Computed values

Within r2SCAN, RbCoF3 in P-3m1 is found to have a highest spin moment of any atom of 2.800 Bohr magnetons. When RbCoF3 (phase not stated) is measured, the ordered moment is 3 μB (for Co, 4.2 K).
Within PET-OMAD-S (machine-learned potential), Cu2GeTe3 in Imm2 is found to have a formation energy per atom of -0.04 eV atom⁻¹. Experimentally, Cu2GeTe3 (phase not stated) has a formation enthalpy of -92 kJ/mol (298 K, EMF).
MgSiO3 in Pbca (+4.5% shear strain between [010] and [001]) was studied in PBEsol (remark: without LO-TO splitting), where its highest optical phonon frequency at Γ equals 1123 cm-1. Experiment gives unstrained MgSiO3 (Pbca) a highest zone-centre phonon of 1152 cm⁻¹ (60 K, polarised infrared reflectance).
ZrPt3Ge4 (zirconium platinum germanide) in Pm was studied in r2SCAN, where its calculated density equals 11.37 g/cm³, its mean nearest-neighbour (NN) spacing equals 2.546 Å, its cell length a equals 5.792 Å, its length of lattice vector b equals 3.824 Å, its unit-cell edge length c equals 6.379 Å and its β (conventional cell) equals 90.24 °.
β-MgMoO4 was studied in vdW-DF3-opt1, where its theoretical band gap Eg equals 3.87 eV. Experimentally, it has a band gap of 4.97 eV (single crystal, optical absorption edge).
the La-Au-Al compound La2Au6Al in P-3m1 was studied in MACE-MPA-0 (machine-learned potential), where its cell volume per atom equals 22.2 A^3/atom.
Within PBEsol, Li2CdSiTe4 in I-42m (-1.5% uniaxial strain along [001]) is found to have a cell volume per atom of 29.5 A^3/atom.
Within PET-MAD-S 1.6 (machine-learned potential), the Ta-Rh compound Ta4Rh in I4/m (biaxially strained by +1.5% in the (001) plane) is found to have a cell volume per atom of 17.3 A^3/atom.
Within LDA, Ca6AlFeO2 (calcium aluminum iron oxide) in Fm-3m (remark: doubtful: it includes the strain energy of another functional's geometry) is found to have a formation energy per atom of -1.23 eV atom⁻¹.
Within PBEsol, ordered Mg0.8Hg0.2Te in R-3m (at 1 GPa) is found to have a cell volume per atom of 25.7 A^3/atom.
the Mo-Ir-Pt-Ag compound Mo4Ir2PtAg in Pmm2 was studied in SevenNet-0 (machine-learned potential) (remark: without LO-TO splitting), where its highest optical phonon frequency at Γ equals 195 cm-1.
Within LDA, 2H-YCuO2 in P63/mmc (+2.4% biaxial strain in the (10-10) plane) (remark: doubtful) is found to have a hole effective mass (harmonic mean over directions) of 1.663 m_e.